DFT results

According to PET-OMAD-S (machine-learned potential), zinc-blende cadmium(II) telluride ([111] axis strained uniaxially by -1.2%) has a V/N of 34 Å^3/atom. In the lab, unstrained CdTe (F-43m) shows a volume of 34.01 Å³/atom (diffraction). According to DFT-PBE, HfFe5Sn2Ge2 in Cm, No. 8 ((100)-plane biaxial strain: +1%) has a V/N of 16 Å^3/atom. According to DFT-r2SCAN, SbBP2 in P3m1 has a formation energy of 0.2 eV atom⁻¹. According to DFT-HSE06, Cd2SeTe in P3m1, No. 156 ((0001)-plane biaxial strain: -1.6%) has a calculated smallest direct gap of 1.099 eV.